Computed values

LDA gives cubic PbZrO3 [Pm-3m] a calculated Eg^dir of 2.354 eV.

r²SCAN predicts that hexagonal TaVCo6 [P-6m2] has an electronic DOS in a window of about ±0.2 eV centered on the Fermi energy of 0.803 states/eV per atom.

PET-OMat-S (machine-learned potential) gives CdZn5S3Se3 [Cm] a Voigt–Reuss–Hill shear modulus of 25.89 GPa, a Young's modulus (Voigt–Reuss–Hill average) of 67.67 GPa, a Voigt-Reuss-Hill Poisson ratio ν_VRH of 0.307, a speed of sound (longitudinal, polycrystalline) of 4.455 km/s, a transverse elastic wave velocity in the polycrystal of 2.352 km/s and a θD from the mean sound velocity of 275.9 K.

Experimentally, Nb2O5 (C2/c) has a volume of 11.91 Å³/atom (diffraction). PBEsol predicts that orthorhombic Nb2O5 [Pmmn] has a mean atomic volume of 13.9 A^3/atom.

PBE gives monoclinic SnSi2O6 [C2] (remark: doubtful: it includes the strain energy of another functional's geometry) an E_form of -2.22 eV/atom.

MACE-MPA-0 (machine-learned potential) predicts that Co2Ni2Cu4Al7 [P3m1] (-2.4% biaxial strain in the (0001) plane) has an energy relative to the unstrained structure of 13.57 meV atom⁻¹ and a mean in-plane stress (negative in compression) of -6.618 GPa.

PBE predicts that orthorhombic HfZr3O8 [Amm2] has a maximum distance from Zr to its first-shell neighbors of 2.077 angstrom.

r²SCAN predicts that monoclinic CdMg5Te6 [C2] (-1% uniaxial strain along [010]) has an electron effective mass of 0.40 mₑ.